DFT results

palmierite-type Ba3Nb2O8 (space group R-3m), +4.5% uniaxial strain along [1-100], other dimensions held
functional: PW91
calculated band gap: 4.51 eV

Cd3Se2Te (space group P63mc)
functional: DFT (PBEsol)
remark: doubtful: the gap is so narrow that the bands may be crossed or inverted
calculated smallest direct gap: 0.099 eV

ordered MoSe0.5S1.5, 2D form
functional: DFT (PBEsol)
calculated band gap: 1.73 eV

LiMnSeTe (space group Cm), +3% uniaxial strain along [100]
functional: DFT (PBEsol)
volume: 24.2 Å³ per atom

Li2O (space group Fm-3m)
functional: PET-OMAD-S+D3(BJ) (machine-learned potential)
bulk modulus: 93 GPa
experiment: bulk modulus 82 GPa (300 K, from elastic constants by inelastic neutron scattering)

InGa2AlP4 (space group Cm), +2% biaxial strain in the (010) plane
functional: DFT (PBE)
lattice constant a: 13.43 Å
lattice constant b: 3.925 Å
lattice constant c: 7.028 Å
density: 3.688 g/cm³
mean distance to the nearest neighbour: 2.425 Å
shortest distance from P to its first shell of neighbours: 2.392 Å

Fe2CoMn (space group C2/m), [100], [010] shear strain component = +1.12%
functional: DFT (PBEsol)
remark: doubtful
magnetic moment: 0.55 μB per atom

AuCu3-type Sn3Y (space group Pm-3m)
functional: r2SCAN meta-GGA
volume: 25.9 Å³ per atom

W4Mo (space group Fmmm)
functional: DFT (PBE)
density of states within about 0.2 eV of the Fermi level: 0.501 states/eV per atom

chalcopyrite SnZnSb2, -1.2% isotropic strain within the (001) plane
functional: DFT (PBEsol)
lattice constant a: 6.202 Å
lattice constant c: 12.77 Å
density: 5.782 g/cm³
mean distance to the nearest neighbour: 2.665 Å
shortest distance from Sb to its first shell of neighbours: 2.613 Å
longest distance from Sb to its first shell of neighbours: 2.819 Å
experiment: unstrained SnZnSb2 (chalcopyrite, I-42d): a = 6.273, c = 12.546 Å (298 K), density 5.752 g/cm³ (X-ray)

ordered PbHf0.5Ti0.5O3 (space group P4mm)
functional: MACE-MPA-0+D3(BJ) (machine-learned potential)
volume: 13.6 Å³ per atom

LaN3O6 (space group R3m), -3.6% biaxial strain in the (0001) plane, other dimensions held
functional: DFT (PBEsol)
remark: doubtful
electron effective mass: 5.96 electron masses